Q: What does r2SCAN meta-GGA give for orthorhombic dititanium oxide (space group Pnnm)?
A: The average volume per atom is 12.1 Å3/atom.

Task: estimate the r2SCAN meta-GGA result for trigonal stannous fluoride (space group P-3m1).
Answer: average volume per atom 13.1 Å3/atom
As measured, SnF2 (P212121) has a volume of 18.11 Å³/atom (diffraction).

Task: estimate the r2SCAN+rVV10 result for monoclinic Fr3BP2 (space group P2_1/c).
Answer: average volume per atom 39.7 Å3/atom

Q: What does r2SCAN+rVV10 give for KNaTeO3 (space group R3)?
A: The average volume per atom is 17.2 Å3/atom.

Q: What does vdW-DF3-opt2 give for tetragonal Ta5Se2 (space group I4/mmm)?
A: The average volume per atom is 18.7 Å3/atom.

Task: estimate the r2SCAN meta-GGA result for cubic NaLiAgSn (space group F-43m).
Answer: average volume per atom 19.7 Å3/atom

Task: estimate the r2SCAN meta-GGA result for rhombohedral BaAcAgO3 (space group R3m).
Answer: average volume per atom 21.5 Å3/atom

Task: estimate the r2SCAN meta-GGA result for rhombohedral magnesium hexafluorotitanate (space group R-3).
Answer: average volume per atom 13.2 Å3/atom

Task: estimate the r2SCAN meta-GGA result for cubic MgNiPdSn (space group F-43m).
Answer: average volume per atom 15.6 Å3/atom

Q: What does r2SCAN meta-GGA give for cubic LiMgCdIn (space group F-43m)?
A: The average volume per atom is 20.5 Å3/atom.

Q: What does r2SCAN+rVV10 give for Ge2Cl3F (space group Cm)?
A: The average volume per atom is 25.7 Å3/atom.

Q: What does r2SCAN+rVV10 give for tetragonal Cu2CrSnS4 (space group I-42m)?
A: The average volume per atom is 19.9 Å3/atom.

Task: estimate the r2SCAN+rVV10 result for trigonal Hf3Hg2B4 (space group P-3m1).
Answer: average volume per atom 13.5 Å3/atom

Q: What does r2SCAN meta-GGA give for SrGeOSe2 (space group P212121)?
A: The average volume per atom is 24.9 Å3/atom.

Task: estimate the r2SCAN meta-GGA result for tetragonal LiCoNiAl4 (space group P4/mmm).
Answer: average volume per atom 13.5 Å3/atom

Task: estimate the r2SCAN+rVV10 result for trigonal K3SrPd (space group P-3m1).
Answer: average volume per atom 55.8 Å3/atom

Task: estimate the r2SCAN meta-GGA result for tetragonal platinum difluoride (space group P4_2/mnm).
Answer: average volume per atom 20.8 Å3/atom

Q: What does r2SCAN meta-GGA give for hexagonal KBeSb (space group P6_3/mmc)?
A: The average volume per atom is 27.7 Å3/atom.

Q: What does r2SCAN meta-GGA give for cubic ThPtHg2 (space group F-43m)?
A: The average volume per atom is 22.6 Å3/atom.

Task: estimate the HSE06 hybrid DFT result for KBeP (space group P4/nmm).
Answer: average volume per atom 19.9 Å3/atom

Task: estimate the r2SCAN+rVV10 result for orthorhombic Cs3Pt2Ge2Br (space group Pmmn).
Answer: average volume per atom 35.4 Å3/atom

Q: What does r2SCAN meta-GGA give for KCu10Se2 (space group P4/mmm)?
A: The average volume per atom is 15.1 Å3/atom.

Q: What does r2SCAN+rVV10 give for cubic bismuth monotelluride (space group Fm-3m)?
A: The average volume per atom is 33.2 Å3/atom.
Experiment gives it a volume of 33.85 Å³/atom (diffraction).

Task: estimate the r2SCAN+D4 result for tetragonal copper(I) tetrabromoaluminate (space group P-42c).
Answer: average volume per atom 28.3 Å3/atom
As measured, it has a volume of 29.04 Å³/atom (293 K, diffraction).

Q: What does r2SCAN meta-GGA give for monoclinic K2TaO3(OH) (space group Cm)?
A: The average volume per atom is 13.3 Å3/atom.

Q: What does r2SCAN meta-GGA give for Li2S (space group Pnma)?
A: The average volume per atom is 14.4 Å3/atom.
As measured, Li2S (Fm-3m) has a volume of 15.62 Å³/atom (diffraction).

Task: estimate the r2SCAN+rVV10 result for MgSeS (space group P213).
Answer: average volume per atom 20.5 Å3/atom

Task: estimate the r2SCAN+rVV10 result for orthorhombic Cs3GeI3Br2 (space group Cmcm).
Answer: average volume per atom 45.6 Å3/atom

Task: estimate the r2SCAN meta-GGA result for cubic LiSc3O (space group Pm-3m).
Answer: average volume per atom 17.6 Å3/atom

Task: estimate the r2SCAN meta-GGA result for orthorhombic PbSnTa2S4 (space group Pmm2) (ISPIN = 1).
Answer: average volume per atom 21.5 Å3/atom

Q: What does r2SCAN+rVV10 give for rhombohedral K4HgSb2 (space group R-3m)?
A: The average volume per atom is 43.4 Å3/atom.

Q: What does r2SCAN+rVV10 give for LiAs3O4Cl2 (space group Cc)?
A: The average volume per atom is 16.0 Å3/atom.